Simulation summary

Q: What does DFT (LDA) give for S3 Se5 (P1, no. 1) (remark: doubtful: it relaxed to a cell whose proportions differ from the given one's by over 8%)?
A: The bulk modulus is 20 GPa.

Q: What does PBEsol+D4+SOC give for Au1 K4 Rb1 Sb2 (R-3m, no. 166)?
A: The bulk modulus is 19 GPa.

Task: estimate the DFT-PBEsol result for Be1 Cd1 P4 Si2 (I-4, no. 82).
Answer: bulk modulus 89 GPa

Task: estimate the MACE-MPA-0 (machine-learned potential) result for Fe2 Ni9 V1 (Immm, no. 71).
Answer: bulk modulus 209 GPa

Q: What does hybrid DFT (HSE06) give for In1 Mg1 Rh2 (P4/mmm, no. 123)?
A: The bulk modulus is 154 GPa.

Q: What does DFT (r2SCAN) give for Ca2CuPt3 (R-3m)?
A: The bulk modulus is 129 GPa.

Q: What does EAM (force field) give for ordered W0.625Mo0.375 (Pm, no. 6)?
A: The bulk modulus is 277 GPa.

Q: What does CHGNet 0.3.0 (machine-learned potential) give for Co3 O8 V2 (P-1, no. 2)?
A: The bulk modulus is 47 GPa.
As measured, Co3 O8 V2 (Cmce) has a bulk modulus of 127 GPa (powder, high-pressure XRD to 9.3 GPa).